BiVLiNaO₆ (space group R3) by revPBE -> highest zone-center phonon frequency of the computed cell 726.2 cm-1, formation energy referenced to the R3 phases of Li₂VBiO₆ and Na₂VBiO₆ -2.088 meV/atom
Hf2ZrTi4N7 (space group I4mm) by DFT-PBEsol -> formation energy from the elements -1.93 eV/atom
geikielite (MgTiO3) (space group R-3), Cu substituting for Mg, 1 in 8 by RPBE -> total spin magnetic moment of the cell 1 μB, largest on-site spin moment 0.592 μB
PtSeTe (space group P3m1), (11-20) surface, 9.8 Å film by DFT (r2SCAN) -> density of states N(E) averaged over approximately EF ± 0.2 eV 0.257 states/eV per atom
AlGaIn₂O₆ (space group R3), neutral antisite Al on the In sublattice (Al_In) (site 1 of 2), 40-atom cell, from the pure elements by DFT-PBEsol -> E_form -3.05 eV
ZrGeSi(001) surface (space group C2/c), 6.8 Å film by DFT-PBEsol -> theoretical VBM–CBM gap 0.00 eV
Ga₃InP₂As₂(010) surface (space group Cm), 6.0 Å film by HSE06@PBE -> theoretical VBM–CBM gap 0.93 eV
WNbN₂Cl₂ (space group Cm), 2D sheet, 1 layer by PBE+D3(BJ) -> average nearest-neighbour interatomic distance 2.185 Å, thickness t measured between outermost atomic centres 2.874 Å, unit cell dimension a 3.096 Å, unit cell dimension b 5.372 Å
AgO, (101) film, about 8 Å thick, with N for the outermost O by DFT-PBEsol -> electron work function 5.51 eV
beta1-trinickel silicide, substitutional Zn impurity at the Si site (Zn_Si), 1 in 8 by PET-OMat-S (machine-learned potential) -> energy of substitution 1.23 eV
Cd2SSe (space group P4/nmm), As substituting for S, 1 in 8 by DFT (r2SCAN) (remark: doubtful: it includes the strain energy of another functional's geometry) -> energy of substitution 2.21 eV
Mo2Re (space group Fmmm), (001) surface, 6.6 Å film by DFT-PBEsol -> density of states N(E) averaged over approximately EF ± 0.2 eV 1.206 states/eV per atom
Sn₂CsCl₅ (space group I4/mcm) by DFT-PBE -> atomic volume 33.1 Å^3/atom; vs observed: volume 30.91 Å³/atom (diffraction)
ZnHgO₂(112̄0) surface (space group P3m1), 8.3 Å film by PBE+D3 (remark: doubtful: it includes the strain energy of another functional's geometry) -> E_surf 0.91 J/m²
dizirconium silicide (Zr₂Si) (space group I4/mcm), (101) surface plane, 6.2 Å film by SevenNet-l3i5 (machine-learned potential) -> E_surf 1.74 J/m²
AlGa₄As₄Sb (space group P1), neutral H interstitial (Hᵢ), 30-atom cell, from the pure elements by DFT-PBEsol (remark: doubtful) -> E_form 1.31 eV
SnZnMgGeO₆ (space group R3) by DFT-PBE (remark: doubtful: it includes the strain energy of another functional's geometry) -> formation energy from the elements -1.79 eV/atom
tetragonal SrTiO3 (space group I4/mcm), neutral Li interstitial, 40-atom cell, from the pure elements by MS2 (remark: doubtful: it includes the strain energy of another functional's geometry) -> E_form 1.25 eV
2H-WSSe, 2D sheet, 1 layer by PET-OMAD-S+D3(BJ) (machine-learned potential) -> formation energy from the elements -0.63 eV/atom
AgTi (space group P4/nmm) by SevenNet-l3i5 (machine-learned potential) -> formation energy from the elements -0.09 eV/atom; vs observed: formation enthalpy -3.199 kJ/mol (powder, direct synthesis calorimetry)
AlNaSi (space group P4/nmm), substitutional Mg impurity at the Na site (Mg_Na), 25% Mg by r²SCAN+D4 -> density of states N(E) averaged over approximately EF ± 0.4 eV 0.199 states/eV per atom
Si2CGe (space group P-4m2), neutral C interstitial, 32-atom cell by DFT-PBE -> greatest distance moved by any host atom 0.679 Å
GaRu₃(100) surface (space group I4/mmm), 7.4 Å film by MACE-MPA-0 (machine-learned potential) -> E_surf 2.07 J/m²
TiZrSr₂O₆ (space group I4/m) by rigid-ion Morse (force field) -> atomic volume 13.1 Å^3/atom